Simulation summary

Formula; Space group; System; Method; Remark; Result; measured
Cu4O10SSe; Cm; -; PBE; -; "electron spin polarization in an energy window around EF -21.67 %; largest on-site spin moment 0.387 μ_B; enthalpy of mixing ΔH_mix from the C2/m end members Cu2SO5 and Cu2SeO5 0.982 meV atom⁻¹"; -
manganese disulfide; Fd-3m; Cr replacing Mn, 25% Cr; PBE; doubtful: the average over energy may be far from the value at the Fermi level itself, and can even change the other way; electron spin polarization in an energy window around EF 30.20 %; -
AlFeNiRu; F-43m; Ir replacing Ru, 1 in 8; PBE; doubtful: the average over energy may be far from the value at the Fermi level itself, and can even change the other way; electron spin polarization in an energy window around EF -45.71 %; -
Co4NbTa; F-43m; Hf replacing Ta, 1 in 4; PBE; doubtful: the average over energy may be far from the value at the Fermi level itself, and can even change the other way; electron spin polarization in an energy window around EF -8.48 %; -
Heusler Co2MnSi; Fm-3m; (110) face, 5.8 Å film; LDA; doubtful; electron spin polarization in an energy window around EF 20.80 %; -
NiAs-type chromium antimonide; -; (10-10) face, 6.7 Å film; LDA; -; "electron spin polarization in an energy window around EF 35.30 %; largest on-site spin moment 2.573 μ_B"; -
L11 NiCu; R-3m; (11-20) surface, 7.4 Å film; RPBE; doubtful; "electron spin polarization in an energy window around EF -53.69 %; largest on-site spin moment 0.557 μ_B"; -
Au2Ti; -; (001)-oriented slab, about 13 Å thick, with Hg for the outermost Au; WC; doubtful; electron spin polarization in an energy window around EF 1.30 %; -
Cr2Se3; R-3; -; LDA; -; "electron spin polarization in an energy window around EF 9.21 %; largest on-site spin moment 2.964 μ_B"; ordered moment 2.6 μB (for Cr, 6.5 K, quoted from the magnetic structure study of Adachi et al.)
A-cerium(III) oxide; -; -; PBEsol; -; "electron spin polarization in an energy window around EF 94.34 %; largest on-site spin moment 0.888 μ_B"; -
L10 FeNi; -; (110) face, 8.9 Å film; PBEsol; doubtful; electron spin polarization in an energy window around EF -70.02 %; -
Ni2Cu; P-3m1; (11-20) surface, 3.8 Å film; PBE; -; "electron spin polarization in an energy window around EF -69.93 %; largest on-site spin moment 0.708 μ_B"; -
Fe; -; (111) film, about 12 Å thick, with Mn for the outermost Fe; PBEsol; -; "electron spin polarization in an energy window around EF 19.08 %; largest on-site spin moment 3.316 μ_B"; -
In2MnFeO6; P-6m2; neutral In vacancy, 30-atom cell; PBE; doubtful; electron spin polarization in an energy window around EF 4.44 %; -
Fe4Co; R-3m; -; PBE; -; "electron spin polarization in an energy window around EF -7.58 %; largest on-site spin moment 2.587 μ_B"; -
Ag; Fm-3m; Fe substituting for Ag, 1 in 27; WC; -; "electron spin polarization in an energy window around EF -27.19 %; M_tot per cell 2.67 μ_B; largest on-site spin moment 3.137 μ_B"; -
Cu2MnSn; Cmcm; (001) surface, 4.3 Å film; WC; doubtful; electron spin polarization in an energy window around EF 9.79 %; -
L12 FeNi3; -; (111) face, 4.0 Å film; vdW-DF-C09; doubtful; electron spin polarization in an energy window around EF -74.77 %; -
CoIr; C2/m; (001) face, 4.3 Å film; PBEsol; doubtful; electron spin polarization in an energy window around EF 0.95 %; -
tetragonal rutile vanadium dioxide; -; (100) face, 6.9 Å film; PBE+U; -; "electron spin polarization in an energy window around EF 100 %; largest on-site spin moment 1.621 μ_B"; -
L12 Fe3Pt; Pm-3m; (111) surface, 4.2 Å film; PBEsol; doubtful; electron spin polarization in an energy window around EF -63.61 %; -
CoCu; P-6m2; (11-20) face, 7.4 Å film; PBEsol; doubtful; electron spin polarization in an energy window around EF -71.60 %; -
TiPS3; R-3; -; PBE+D3(BJ); doubtful; "electron spin polarization in an energy window around EF 30.16 %; largest on-site spin moment 0.300 μ_B"; -
NiAg; P-6m2; (11-20) surface, 6.7 Å film; r2SCAN; -; electron spin polarization in an energy window around EF -63.72 %; -
Au3Cr; Pm-3m; (111) face, 7.0 Å film; r2SCAN; -; "electron spin polarization in an energy window around EF 30.69 %; largest on-site spin moment 4.068 μ_B"; -
CoFe2Pd; P4/mmm; (110) face, 7.6 Å film; PBEsol; doubtful; electron spin polarization in an energy window around EF -55.89 %; -
Co3Fe; Pm-3m; (111) face, 6.0 Å film; PBEsol; -; "electron spin polarization in an energy window around EF -53.93 %; largest on-site spin moment 2.718 μ_B"; -
hcp nickel; -; (11-20) face, 7.5 Å film; PBE; -; "electron spin polarization in an energy window around EF -81.76 %; largest on-site spin moment 0.771 μ_B"; -
AgAl2Co; P4/mmm; (110) face, 6.1 Å film; PBE; doubtful; electron spin polarization in an energy window around EF -35.06 %; -
L10 FePt; P4/mmm; (110) surface, 5.7 Å film; PBE; doubtful; electron spin polarization in an energy window around EF -52.94 %; -
AlMn8Zr3; P3m1; -; PBEsol; doubtful: differences from other cells or methods may come from unequal k-meshes, smearings or other settings; "electron spin polarization in an energy window around EF 3.50 %; largest on-site spin moment 0.916 μ_B"; -
Co5Ru; P2/m; (001) face, 6.2 Å film; PBE; -; "electron spin polarization in an energy window around EF -55.81 %; largest on-site spin moment 1.943 μ_B"; -